Computed values

Compound; Symmetry; Case; Functional; Remark; Result; measured
CaBa2B2Se3S3; P1, No. 1; -; GGA-PBEsol; doubtful; hole effective mass mh* harmonically averaged over directions 0.662 m₀; -
ordered InTe0.5Se0.5; P-6m2, No. 187; As dopant on a Te site (As_{Te}), dopant: As, 25%; rev-vdW-DF2; -; "a 4.190 angstrom; c 16.82 angstrom; ⟨d⟩ from the doped site to its 3 NNs 2.644 angstrom; relative change in volume per atom -2.635 %"; -
Fe3CoNi6; P21/m; -; GGA-PBEsol; -; ΔHf -0.05 eV/atom; -
BaSi; Pnma; neutral Si vacancy, 32-atom cell; r²SCAN+SOC; -; N(E) within ~0.4 eV of EF 0.396 states/eV per atom; -
Cu2Sc2Sr3O5Se2; I4/mmm, No. 139; -; B3PW91; -; "theoretical maximum gap around the Fermi energy 3.093 eV; theoretical energy of the lowest unoccupied state relative to the highest occupied state 3.093 eV"; band gap = 2.9 eV
Ni2La2GeP; Amm2, No. 38; -; r²SCAN; -; mean atomic volume 20.2 Å3/atom; -
CuSr2Ge2(001) surface; C2/m, No. 12; 9.9 Å thin film; HSE; -; work function 2.95 eV; -
La3Pd2CuAl3; P31m; Y substituting for La, 1 in 9; GGA-PBEsol; -; "a 7.202 angstrom; c 4.160 angstrom; ⟨d⟩ from the doped site to its 11 NNs 3.132 angstrom; relative change in volume per atom -1.110 %"; -
Ta2WCu; P4/mmm; (110) surface, 9.2 Å film; r²SCAN; -; N(E) within ~0.2 eV of EF 0.776 states/eV per atom; -
Ta3CN2; P-6m2, No. 187; S dopant on a N site (S_{N}) (site 1 of 2), sublattice concentration 1/16; HSE; doubtful: it includes the strain energy of another functional's geometry; substitution energy E_sub 1.40 eV; -
PtV15; Pm-3m, No. 221; -; optB88-vdW; -; N(E) within ~0.4 eV of EF 1.367 states/eV per atom; -
BiBa7Sb2O2; I4/mmm, No. 139; neutral missing Sb atom (v_{Sb}), 24-atom supercell; r²SCAN; -; "average outward displacement of the defect's nearest neighbors -0.057 angstrom; greatest distance moved by any host atom 0.434 angstrom"; -
ordered CaS0.8Se0.2; C2/m, No. 12; -; MS1; doubtful: it includes the strain energy of another functional's geometry; ΔHf -2.27 eV/atom; -
Nb2WSe2Te4; P3m1; neutral Nb vacancy (site 1 of 2), 36-atom cell; r²SCAN+rVV10; -; N(E) within ~0.4 eV of EF 0.448 states/eV per atom; -
K2VBr6; -; (111) film, about 12 Å thick (on the ordered crystal's own axes), with Ag for the outermost K; HSE; -; ionization potential 7.12 eV; -
Pt4Zr3; R-3, No. 148; -; r²SCAN; -; N(E) within ~0.4 eV of EF 0.583 states/eV per atom; -
TaNb3Co8; P3m1; neutral Co-on-Nb antisite (next to 12 Co, 3 Nb and 1 Ta), 36-atom cell, from the pure elements; r²SCAN; -; E_f 0.21 eV; -
Ni2Ge; P6_3/mmc, No. 194; Pd dopant on a Ni site (Pd_{Ni}) (11-fold site), sublattice concentration 1/24; r²SCAN+rVV10; -; N(E) within ~0.4 eV of EF 0.557 states/eV per atom; -
Cd2P2O7; P-1, No. 2; neutral missing P atom (v_{P}) (site 2 of 2), 44-atom host supercell, chemical potentials taken from the elemental phases; N12; doubtful: it includes the strain energy of another functional's geometry; E_f 11.57 eV; -
LuCu2Si2; I4/mmm; neutral Cu-on-Si antisite, 25-atom cell; r²SCAN; -; "average outward displacement of the defect's nearest neighbors 0.016 angstrom; greatest distance moved by any host atom 0.040 angstrom"; -
CsRbPdSe2; Imm2; (100) surface, 7.6 Å film; r²SCAN+SOC; doubtful: it includes the strain energy of another functional's geometry; γ_surf 0.59 J m⁻²; -
Ru6TaTi5(001) surface; Immm, No. 71; 19.5 Å thin film; GGA-PBEsol; -; N(E) within ~0.2 eV of EF 0.505 states/eV per atom; -
PtPd3Fe12; Im-3m, No. 229; -; MACE-MPA-0 (machine-learned potential); -; "Voigt–Reuss–Hill shear modulus 41.26 GPa; Hill Young's modulus EH 113.2 GPa; maximum zone-centre vibrational frequency of the computational cell 198.3 1/cm; excess enthalpy over a mechanical mixture of Pm-3m Fe3Pt and Pm-3m Fe3Pd 1.206 meV per atom; Poisson's ratio νH in the Hill approximation 0.371"; -
Al3Ca4Si; Pmm2, No. 25; -; r²SCAN; -; "a 4.296 angstrom; b lattice parameter 4.425 angstrom; c 11.42 angstrom"; -
ZnAgMg2Ba(100) surface; I4mm, No. 107; 6.8 Å thin film; optB86b-vdW; doubtful: it includes the strain energy of another functional's geometry; γ_surf 0.77 J m⁻²; -
FeW2B2; P4/mbm, No. 127; Ni dopant on a Fe site (Ni_{Fe}), sublattice concentration 1/6; MS-PBEl; doubtful: it includes the strain energy of another functional's geometry; substitution energy E_sub 0.22 eV; -
Cu7Ag3(101) surface; P4/mmm, No. 123; 8.4 Å thin film; DFT-LDA; -; work function 4.74 eV; -
In6Pd2Rh(10-10) surface; P-3m1, No. 164; 7.8 Å thin film; HSE; -; work function 4.11 eV; -
Mo15Nb; Pm-3m, No. 221; neutral Nb antisite on the Mo site (Nb_{Mo}) (site 4 of 4), 32-atom supercell; HSE; -; N(E) within ~0.4 eV of EF 0.418 states/eV per atom; -
SnPb7Se3Te5; P1, No. 1; neutral missing Pb atom (v_{Pb}) (site 6 of 7), 32-atom supercell; DFT-LDA; -; "theoretical maximum gap around the Fermi energy 0.329 eV; theoretical energy of the lowest unoccupied state relative to the highest occupied state 0.000 eV"; -
Sc6Ge2PS3; P-1, No. 2; -; r²SCAN; -; N(E) within ~0.4 eV of EF 0.231 states/eV per atom; -
ZrTi5C6; C2/m; -; r²SCAN; -; N(E) within ~0.4 eV of EF 0.140 states/eV per atom; -